First-principles data

- tetragonal TiMoCu (space group P4/nmm, No. 129): r²SCAN (remark: without LO-TO splitting) highest zone-center phonon frequency 293 cm-1
- tetragonal SrAuGe₃ (space group I4mm, No. 107): SOGGA formation energy -0.47 eV/atom
- rhombohedral CoPdNi₂ (space group R3m, No. 160), -1.2% isotropic strain within the (0001) plane: HSE06 calculated band gap 0.00 eV
- Y2PdN2 (space group I4/mmm): MACE-MPA-0 (machine-learned potential) bulk modulus 128 GPa
- Mg4ZnO5 (space group I4/m): HSE06 formation energy -2.57 eV/atom
- orthorhombic ordered Sc₀.₇₅Ga₀.₂₅N (space group Cmmm, No. 65): MS1 volume 11.2 Å³/atom
- Zr₂CS MAX phase, +1.5% isotropic strain within the (101̄0) plane: revTPSS calculated band gap 0.00 eV; vs experiment: unstrained Zr2CS (211 MAX phase, hexagonal, P63/mmc): band gap = 0 eV (metallic, no gap)
- rhombohedral ordered Mg₀.₂Zn₀.₈O (space group R3m, No. 160): PET-OMAD-S+D3(BJ) (machine-learned potential) lowest optical phonon at the zone centre (negative if imaginary) 53.59 cm⁻¹, mean lattice thermal conductivity at 300 K 28.68 W/(m K), lattice thermal conductivity across the c axis at 300 K 31.39 W/(m K), lattice thermal conductivity along the c axis at 300 K 23.27 W/(m K), mean lattice thermal conductivity at 300 K with a single isotope of each element 31.15 W/(m K)